Simulation summary

Ge2 In1 Yb2 (space group P4/mbm, no. 127) | a learned potential, at 300 K with vibrations, on a structure that the potential relaxed and DFT didn't | volume at 300 K with vibrations by a learned potential: 22.53 Å³ per atom; vs observed: volume = 22.30 Å³/atom (120 K, diffraction)
Br12 Li4 Mn1 Zr2 (space group P-31m, no. 162) | a learned potential, at 300 K with vibrations, on a structure that the potential relaxed and DFT didn't | volume at 300 K with vibrations by a learned potential: 25.64 Å³ per atom
C1 Ca1 N2 (space group Pnnm, no. 58) | a learned potential, at 300 K with vibrations, on a structure that the potential relaxed and DFT didn't | volume at 300 K with vibrations by a learned potential: 13.86 Å³ per atom; vs observed: C1 Ca1 N2 (R-3m): volume = 14.54 Å³/atom (diffraction)
Ba2 Ge5 Pd3 (space group Ibam, no. 72) | a learned potential, at 300 K with vibrations, on a structure that the potential relaxed and DFT didn't | volume at 300 K with vibrations by a learned potential: 20.96 Å³ per atom